First-principles data

DFT (LDA) run on bcc Mo finished: C44 = 105.2 GPa, polycrystalline Poisson's ratio ν (Hill average) = 0.313, polycrystalline longitudinal sound velocity = 6.604 km/s, polycrystalline transverse sound velocity = 3.448 km/s, θD^el = 464.4 K; vs observed: C44 109 GPa (bcc, single crystal, 300 K), Poisson's ratio 0.32, longitudinal speed of sound 6.37 km/s (bcc, at 2.25 MHz), transverse speed of sound 3350 m/s (298 K), Debye temperature 459 K (b.c.c., 0 K)
PET-MAD-S 1.6 (machine-learned potential) run on YLuP4C4 in P4/m finished: C44 = 31.51 GPa, polycrystalline Poisson's ratio ν (Hill average) = 0.292, polycrystalline longitudinal sound velocity = 4.982 km/s, polycrystalline transverse sound velocity = 2.701 km/s, θD^el = 357.6 K
DFT-PBE run on Pd in Fm-3m finished: C44 = 63.40 GPa, polycrystalline Poisson's ratio ν (Hill average) = 0.383, polycrystalline longitudinal sound velocity = 4.430 km/s, polycrystalline transverse sound velocity = 1.928 km/s, θD^el = 261.1 K; vs observed: C44 71.6 GPa (single crystal, 298 K), Poisson's ratio 0.39 (fcc, 298 K, annealed), longitudinal speed of sound 4540 m/s (fcc, 293 K), transverse speed of sound 1.9 km/s (fcc), Debye temperature 271 K (compiled low-temperature limit)
MACE-MPA-0+D3(BJ) (machine-learned potential) run on Ge2ZrSnO6 in #160 finished: C44 = 29.11 GPa, polycrystalline Poisson's ratio ν (Hill average) = 0.336, polycrystalline longitudinal sound velocity = 5.543 km/s, polycrystalline transverse sound velocity = 2.753 km/s, θD^el = 378.9 K
MACE-MPA-0 (machine-learned potential) run on Sc2AlLaO6 in #155 finished: C44 = 37.99 GPa, polycrystalline Poisson's ratio ν (Hill average) = 0.332, polycrystalline longitudinal sound velocity = 6.673 km/s, polycrystalline transverse sound velocity = 3.349 km/s, θD^el = 479.0 K
MACE-MPA-0 (machine-learned potential) run on V2NbO6 in #164 finished: C44 = 122.5 GPa
EAM (force field) run on PtCu4Co3 in #156 finished: C44 = 45.71 GPa
SevenNet-l3i5 (machine-learned potential) run on Al8C5 in #166 finished: C44 = 20.48 GPa, polycrystalline Poisson's ratio ν (Hill average) = 0.342, polycrystalline longitudinal sound velocity = 8.282 km/s, polycrystalline transverse sound velocity = 4.061 km/s, θD^el = 575.5 K